Simulation summary

ordered In0.5Ga0.5P0.5Sb0.5 (space group P2221) by DFT-PBEsol -> Voigt–Reuss–Hill shear modulus 29.91 GPa, Young's modulus (Voigt–Reuss–Hill average) 76.50 GPa, polycrystalline Poisson's ratio ν (Hill average) 0.279, Vickers hardness H_V from an empirical formula 4.517 GPa, polycrystalline longitudinal sound velocity 4.323 km s⁻¹, polycrystalline shear wave velocity 2.395 km s⁻¹
Fe7Cr6 (space group R-3m) by PET-OMat-S (machine-learned potential) -> incompressibility 116 GPa
Ba2MgMoO6 (space group Fm-3m) by DFT-PBEsol -> cell volume per atom 13 A^3/atom
cubic TaC, uniaxial strain ∥ [110]: +1.6% by DFT-PBEsol -> cell volume per atom 11 A^3/atom; vs lab value: unstrained TaC (Fm-3m): volume = 11.04 Å³/atom (diffraction)
CoGa2S4 (space group P-3m1) by r²SCAN+rVV10 -> elastic stiffness coefficient c13 15.53 GPa, elastic stiffness coefficient c33 54.57 GPa, elastic stiffness coefficient c44 9.56 GPa, largest local spin magnetic moment μ_spin 1.073 μB, polycrystalline Poisson's ratio ν (Hill average) 0.323
CoAu2Pd (space group P4/mmm) by DFT-PBEsol -> cell volume per atom 15 A^3/atom
CaAu5Ge2 (space group Immm) by DFT-r2SCAN -> D_calc 12.15 g/cm³, mean NN distance 2.590 Å, unit-cell edge length a 4.274 Å, b 7.257 Å, c lattice constant 10.31 Å, avg. NN distance at the Ge site (7 neighbors) 2.689 Å
Li2ThBi2 (space group P-3m1) by PET-OMat-S (machine-learned potential) -> formation energy from the elements -0.5 eV/atom
RbMgSb (space group P4/nmm) by PBEsol+D3(BJ) -> cell volume per atom 31 A^3/atom
Fe9Al3O2 (space group P-3m1) by DFT-PBEsol -> net magnetization 1.1 Bohr magnetons per atom
ordered Zn0.375Cd0.625Se0.5Te0.5 (space group Cm) by DFT (LDA) (remark: doubtful: it includes the strain energy of another functional's geometry) -> formation energy from the elements -0.4 eV/atom
V4Co5Sb5 (space group I-4), under biaxial strain of +2% in the (100) plane, other dimensions fixed by DFT-PBEsol -> E_strain 13.82 meV per atom, average in-plane normal stress (+ tensile, − compressive) 6.489 GPa